Calculated properties

NaFeSn2O6 [C2/c, monoclinic] was studied in DFT (PBEsol) (remark: not the ground state), where its ΔE_f equals -1.52 eV per atom.
Within DFT (PBE), NbP [Fm-3m] is found to have an average DOS within approximately ±0.2 eV of the Fermi level of 0.744 states/eV per atom, a mean Fermi velocity ⟨v_F⟩ of 6.767 10⁵ m/s, a Hill-averaged shear modulus G_H of 79.16 GPa, a Hill-averaged Young's modulus of 205.8 GPa, an elastic tensor component C11 of 405.7 GPa and an elastic tensor component C12 of 54.28 GPa.
AlB3As4 [C2/m, monoclinic] was studied in GFN1-xTB (tight binding) (remark: doubtful: the gap is so narrow that the bands may be crossed or inverted), where its calculated E_g equals 0.05 eV.
Experimentally, unstrained Cu2O (Pn-3m) has a volume of 12.97 Å³/atom (diffraction). Cu2O [Pn-3m] (+1.2% biaxial strain in the (001) plane) was studied in PET-OMAD-S (machine-learned potential), where its cell volume per atom equals 12.6 Å3/atom.
PbHfO3 [Pm-3m, cubic] (keeping the PbTiO3 lattice) was studied in DFT (LDA), where its electron band mass equals 0.25 mₑ.
SrPbHfTiO6 [Pmmm, orthorhombic] (under biaxial strain of +3% in the (001) plane, other dimensions fixed) was studied in PET-OMAD-S+D3(BJ) (machine-learned potential), where its strain energy per atom equals 27.64 meV atom⁻¹ and its mean biaxial stress (tension positive) equals 10.85 GPa.
Within optB86b-vdW, NaScHf2O6 [I-42m] (at 16 GPa) is found to have a reciprocal of the direction-averaged inverse hole effective mass of 1.201 mₑ.
Within DFT (r2SCAN), ThCu2Si2 [P4/nmm, tetragonal] is found to have an average DOS within approximately ±0.2 eV of the Fermi level of 0.248 states/eV per atom.
Within DFT (r2SCAN), PbBiFeTiO6 [Imm2, orthorhombic] (+3% isotropic strain within the (001) plane) is found to have an electron band mass of 1.43 mₑ.
ZnGeAl [P4mm] was studied in SevenNet-0 (machine-learned potential) (remark: doubtful: it relaxed to a cell whose proportions differ from the given one's by over 8%), where its ΔE_f equals 0.14 eV per atom.
A sheet of HfTiSe2Te2 (keeping the HfZrSe2Te2 lattice) was studied in DFT (PBEsol), where its calculated E_g equals 0.00 eV.
BaSc2SnO6 [R32, rhombohedral] (pressure: 16 GPa) was studied in revPBE, where its calculated lowest direct band-gap energy E_dir equals 1.450 eV.
Sb3B5N8 [P3m1] (on the lattice of Al3B5N8) was studied in revTPSS, where its average DOS within approximately ±0.4 eV of the Fermi level equals 0.136 states/eV per atom.
PbZnSSe [P3m1] (at 2 GPa) was studied in hybrid DFT (HSE06), where its calculated lowest direct band-gap energy E_dir equals 1.558 eV.
Within r2SCAN+rVV10, PbRuN2 [R3m, rhombohedral] (remark: doubtful: it includes the strain energy of another functional's geometry) is found to have a ΔE_f of 0.49 eV per atom.
Within DFT (LDA), MgZnW2O8 [P2, monoclinic] (remark: doubtful: it includes the strain energy of another functional's geometry) is found to have a ΔE_f of -2.55 eV per atom.